DFT results

Formula & Symmetry & System & Method & Remark & Result & measured \\
\hline
BK₃P₂ & C2/c & - & PET-OMat-S+D3(BJ) (machine-learned potential) & - & volume 28 Å³/atom & volume = 29.20 Å³/atom (diffraction) \\
Ru₆V₅Zn(0 1 0) surface & Cmmm & 6.3 Å film & HSE06 & doubtful: it includes the strain energy of another functional's geometry & surface energy 3.1 J/m2 & - \\